Computed values

r²SCAN gives ordered Ba0.5Sr0.5HfO3 (#225) (remark: doubtful) a hole eff. mass (directional harmonic avg.) of 1.247 mₑ. GGA-PBE predicts that SnPb (P4/mmm) (3 + 3 superlattice) has an average volume per atom of 30.1 A^3/atom. r²SCAN gives ordered AlP0.5As0.25Sb0.25 (#82) (remark: doubtful: it includes the strain energy of another functional's geometry) a formation energy from the elements of -0.56 eV per atom. GGA-PBEsol gives Cu2ScGaO4 (P-3m1) (1 + 1 superlattice) (remark: doubtful) a hole eff. mass (directional harmonic avg.) of 1.221 mₑ. GGA-PBEsol gives NaAuO (#67) a Voigt–Reuss–Hill shear modulus of 6.45 GPa, an E_Hill of 18.50 GPa, a largest normal-mode wavenumber at the simulation cell's Brillouin-zone center of 637.4 1/cm, a ν (Hill average) of 0.435, a longitudinal sound speed in the polycrystalline material of 2.818 km/s and a transverse sound velocity vt of the polycrystalline aggregate of 0.955 km/s. As measured, PbS (Fm-3m) has a band gap of 0.41 eV (bulk). vdW-DF-cx predicts that galena (PbS) (Fm-3m) has a calculated band gap of 0.39 eV. GGA-PBE predicts that ordered SrPd2AsSb0.5P0.5 (#99) (2 + 2 superlattice) has a formation energy from the elements of -0.76 eV per atom. r2SCAN+rVV10 gives an ultrathin sheet of MoSTe a formation energy from the elements of -0.54 eV per atom. Experiment gives HfN (Fm-3m) a = 4.525 Å and a density of 13.9 g/cm³ (cubic). GGA-PBE gives rock-salt hafnium mononitride a cell parameter a of 4.535 angstrom, a density of 13.71 g/cm^3, a mean nearest-neighbor separation of 2.267 angstrom and a mean separation ⟨d⟩ between nitrogen and its 6 closest neighbors of 2.267 angstrom. HSE03 gives an ultrathin sheet of GeBiSbS4 (two layers, turned 180°, S over a deeper S) (remark: doubtful: the step to a band edge, which was taken from another method's bands, may not hold here) a calculated band gap of 0.00 eV. PBEsol+D3(BJ) gives Na2Zn3Te4 (#215) (remark: doubtful: it includes the strain energy of another functional's geometry) a formation energy from the elements of -0.33 eV per atom. PW91 gives an ultrathin sheet of WS2 (tungsten disulphide) (two layers, turned 180°, S over S) a calculated band gap of 1.65 eV. GGA-PBEsol predicts that TiSnO4 (#51) (2 + 2 superlattice) has a mean separation ⟨d⟩ between tin and its 6 closest neighbors of 2.055 angstrom. revTPSS gives ordered Cd0.5Zn0.5S (#156) a calculated band gap of 1.59 eV. GGA-PBEsol predicts that Ba2TaSnO6 (#166) (2 + 2 superlattice) has a formation energy from the elements of -2.64 eV per atom. HSE predicts that an ultrathin sheet of TiSe2 (titanium(IV) selenide) (two layers, parallel, Se over Se) has a calculated band gap of 1.12 eV. GGA-PBE gives HfTiN (#31) a density of 9.470 g/cm^3, a mean nearest-neighbor separation of 2.147 angstrom, a cell parameter a of 3.154 angstrom, a unit-cell parameter b of 5.222 angstrom, a cell parameter along the c axis of 5.118 angstrom and a mean separation ⟨d⟩ between hafnium and its 3 closest neighbors of 2.237 angstrom. GGA-PBEsol predicts that TaNbCN (#156) (3 + 3 superlattice) has a formation energy from the elements of -0.81 eV per atom. GGA-PBE gives Ti4CoNiCu2 (#11) (2 + 2 superlattice) an average volume per atom of 14.0 A^3/atom. r²SCAN gives an ultrathin sheet of MoSe2 (molybdenum(IV) selenide) (two layers, parallel, Se over Se) an ionization potential of 5.49 eV. rev-vdW-DF2 gives an ultrathin sheet of PbBr2 (lead dibromide) (two layers, parallel, Br over Br) an electron affinity χ of 4.45 eV. r²SCAN predicts that low-cristobalite aluminum orthophosphate (#20) has an electron effective mass m* of 0.54 mₑ. LAK predicts that Hf2PtAl (#47) (remark: doubtful: it includes the strain energy of another functional's geometry) has a formation energy from the elements of -0.66 eV per atom. PET-OMat-S (machine-learned potential) predicts that Pb3CdSe2S2 (R-3m) (4 + 4 superlattice) has a formation energy from the elements of -0.53 eV per atom.